Compound  Symmetry  Case  Theory  Atomic volume [Å3/atom]  experiment
ZrSn₃S₈  R3̄m  -0.75% (0001) biaxial strain  r2SCAN  23.6  -
In5GaN6  P3m1  -  PET-OMat-S (machine-learned potential)  15.4  -
Ta₂NbAsO₁₀  Pm  at 20 gigapascals  PBE  12.4  -
Si5Ge2Sn3  R3m  -4.5% biaxial strain in the (0001) plane  PBEsol  23.2  -
Ge2SeTe  P4/mmm  at 0.5 GPa  PBEsol  23.4  -
TiTaC2  P4/mmm  -  PBE  10.7  -
SrPbHfTiO₆  Pmmm  -1.5% (001) biaxial strain  PBEsol  12.6  -
SnGe₂Te₃  Cm  -1% (100) biaxial strain  PBE  29.7  -
B₂NP  R3m  +1% (0001) biaxial strain  PBE  9.0  -
Cu₃TeS₃Cl  R3m  -  PBE  20.6  volume 20.25 Å³/atom (diffraction)
TiReS₃Se  P3m1  -  PBE+D3(BJ)  18.4  -
K₃Re₂OBr₁₀  I4/mmm  under uniaxial strain of -3% in the [001] direction  PBEsol  30.0  -
AlGaZnO4  R3m  -  PET-OMat-S (machine-learned potential)  10.7  -
TaWMoP₃  P3m1  under uniaxial strain of +1.5% in the [0001] direction  PET-MAD-S 1.6 (machine-learned potential)  14.9  -
MnZn  Pm3̄m  -  PET-OMat-S (machine-learned potential)  13.6  volume 14.47 Å³/atom (diffraction)
NaNbOH₃  P1̄  at 3 gigapascals  PET-MAD-S 1.6 (machine-learned potential)  10.6  -